Task: estimate the PET-OMAD-S (machine-learned potential) result for Hf3Ge2 (#194) (remark: without LO-TO splitting).
Answer: top optical phonon 244 cm-1

Q: What does DFT-PBE give for Cs2HF (#166) (+2.4% uniaxial strain along [0001], other dimensions held) (remark: without LO-TO splitting)?
A: The top optical phonon is 576 cm-1.

Task: estimate the DFT-PBEsol result for CaMg2AsBi (#156) (remark: without LO-TO splitting).
Answer: top optical phonon 259 cm-1

Q: What does DFT (LDA) give for CuAu-ordered GaAlN2 (remark: without LO-TO splitting)?
A: The top optical phonon is 704 cm-1.

Q: What does revPBE give for rock-salt SrTe (remark: without LO-TO splitting)?
A: The top optical phonon is 104 cm-1.

Q: What does DFT-PBEsol give for ZrHfN2 (#123) (remark: without LO-TO splitting)?
A: The top optical phonon is 522 cm-1.

Q: What does MACE-MPA-0 (machine-learned potential) give for CdZnSe2 (#160) (on the lattice of CdZnS2) (remark: without LO-TO splitting)?
A: The top optical phonon is 247 cm-1.

Task: estimate the PET-OMat-S (machine-learned potential) result for Ti2IrNiSi4 (#6) (remark: without LO-TO splitting).
Answer: top optical phonon 460 cm-1

Task: estimate the DFT-PBEsol result for rock-salt CeTe (remark: without LO-TO splitting).
Answer: top optical phonon 167 cm-1

Task: estimate the DFT-r2SCAN result for Na2CO3 (C2/m) (+1.5% biaxial strain in the (001) plane) (remark: without LO-TO splitting).
Answer: top optical phonon 1446 cm-1
Experiment gives Na2CO3 (C2/m) a highest zone-centre phonon of 1425 cm⁻¹ (film, 80 K, infrared absorption).

Task: estimate the PET-MAD-S 1.6 (machine-learned potential) result for Cd4MgTe5 (#160) (remark: without LO-TO splitting).
Answer: top optical phonon 271 cm-1

Task: estimate the DFT-PBEsol result for Y2O3 (R-3c) (on the lattice of In2O3) (remark: without LO-TO splitting).
Answer: top optical phonon 669 cm-1
Experiment gives unstrained Y2O3 (Ia-3) a highest zone-centre phonon of 592 cm⁻¹ (powder, Raman).

Q: What does DFT-PBE give for MgZnAl4O8 (#216) (remark: without LO-TO splitting)?
A: The top optical phonon is 737 cm-1.

Task: estimate the GFN1-xTB (tight binding) result for Pb5CdSe6 (#12) (remark: without LO-TO splitting).
Answer: top optical phonon 176 cm-1

Q: What does PET-OMAD-S+D3(BJ) (machine-learned potential) give for Ga2PAs (#156) (on the lattice of In2PAs) (remark: without LO-TO splitting)?
A: The top optical phonon is 262 cm-1.

Q: What does PET-OMat-S (machine-learned potential) give for MoFe2Al (#225) (remark: not the ground state; without LO-TO splitting)?
A: The top optical phonon is 338 cm-1.

Task: estimate the SevenNet-l3i5 (machine-learned potential) result for MoSi2-type Hf2Cu (#139) (remark: without LO-TO splitting).
Answer: top optical phonon 154 cm-1

Task: estimate the DFT-PBEsol result for PbF2 (#225) (at 2.5 GPa) (remark: without LO-TO splitting).
Answer: top optical phonon 264 cm-1
When PbF2 (Fm-3m) at ambient pressure is measured, the highest zone-centre phonon is 257 cm⁻¹ (300 K, Raman scattering).

Q: What does DFT-PBEsol give for Mg4S2SeTe (P3m1) (remark: without LO-TO splitting)?
A: The top optical phonon is 380 cm-1.

Q: What does PET-OMAD-S+D3(BJ) (machine-learned potential) give for BaAlSiH (#156) (+3% biaxial strain in the (10-10) plane, other dimensions held) (remark: without LO-TO splitting)?
A: The top optical phonon is 1217 cm-1.

Task: estimate the DFT-PBEsol result for Al4PN3 (Cm) (remark: without LO-TO splitting).
Answer: top optical phonon 642 cm-1

Q: What does SevenNet-0 (machine-learned potential) give for Hf2TaNbN4 (#25) (remark: without LO-TO splitting)?
A: The top optical phonon is 609 cm-1.

Q: What does PET-OMat-S (machine-learned potential) give for PtNiCu3 (#156) (remark: without LO-TO splitting)?
A: The top optical phonon is 273 cm-1.

Task: estimate the PET-MAD-S 1.6+D3(BJ) (machine-learned potential) result for Ruddlesden-Popper Sr2TiO4 (+1.5% biaxial strain in the (100) plane) (remark: without LO-TO splitting).
Answer: top optical phonon 554 cm-1
When unstrained Sr2TiO4 (I4/mmm) is measured, the highest zone-centre phonon is 578 cm⁻¹ (powder, Raman).

Task: estimate the DFT-PBEsol result for HfZr2TiO8 (#21) (+0.8% uniaxial strain along [001]) (remark: without LO-TO splitting).
Answer: top optical phonon 806 cm-1

Q: What does DFT-PBE give for a 2D form of ZrS2 (on the lattice of TiS2) (remark: without LO-TO splitting)?
A: The top optical phonon is 383 cm-1.

Q: What does GFN1-xTB (tight binding) give for ZrSe2 (#164) (-1% uniaxial strain along [1-100]) (remark: doubtful: it relaxed to a cell whose proportions differ from the given one's by over 8%; without LO-TO splitting)?
A: The top optical phonon is 191 cm-1.

Q: What does DFT-PBEsol give for Hf2SnGeO8 (#65) (+1% biaxial strain in the (001) plane, other dimensions held) (remark: without LO-TO splitting)?
A: The top optical phonon is 756 cm-1.

Task: estimate the DFT-PBEsol result for SrCdZnAs2 (#156) (+3% biaxial strain in the (0001) plane, other dimensions held) (remark: without LO-TO splitting).
Answer: top optical phonon 170 cm-1

Q: What does PET-MAD-S 1.6 (machine-learned potential) give for Pb2NI (#166) (remark: without LO-TO splitting)?
A: The top optical phonon is 327 cm-1.

Q: What does PET-OMAD-S (machine-learned potential) give for W4Ti (I4/m) (remark: without LO-TO splitting)?
A: The top optical phonon is 281 cm-1.

Q: What does optB88-vdW give for RuAl2 (#139) (-0.5% biaxial strain in the (001) plane) (remark: without LO-TO splitting)?
A: The top optical phonon is 442 cm-1.